First-principles data

Formula  Symmetry  System  expt.  Functional  Remark  Result
HgNa₂I₄  No. 82  ε_biax = +2% in the (001) plane  -  GGA-PBEsol  -  harmonic mean of the directional hole effective masses 0.890 m_e; energy relative to the unstrained structure 0.609 meV/atom; direction-averaged in-plane stress σip (positive for tension) 0.101 GPa
wurtzite InN  No. 186  -  volume 15.39 Å³/atom (diffraction)  PBE+D3  -  cell volume per atom 16.2 Å³/atom
VNb₄TaN₆  No. 174  uniaxially strained by +2% along [11̄00]  -  CHGNet 0.3.0 (machine-learned potential)  -  energy relative to the unstrained structure 0.029 meV/atom; uniaxial stress (tension positive) 0.733 GPa
AlGa₃InAs₅  No. 44  -  -  SevenNet-0 (machine-learned potential)  -  formation energy -0.35 eV atom⁻¹
In₇Li  No. 187  -  -  MACE-MPA-0 (machine-learned potential)  without LO-TO splitting  highest optical phonon frequency at Γ 283 1/cm
pentlandite Co₉S₈  -  ε_biax = +0.75% in the (110) plane  unstrained Co9S8 (Fm-3m): volume 14.39 Å³/atom (diffraction)  r²SCAN  -  cell volume per atom 13.6 Å³/atom
orthorhombic GeS  No. 62  uniaxially strained by -2% along [001]  -  rev-vdW-DF2  -  electron effective mass 0.26 m_e
BiRuLa₂O₆  No. 225  -  -  AM05  -  calculated band gap Eg 0.00 eV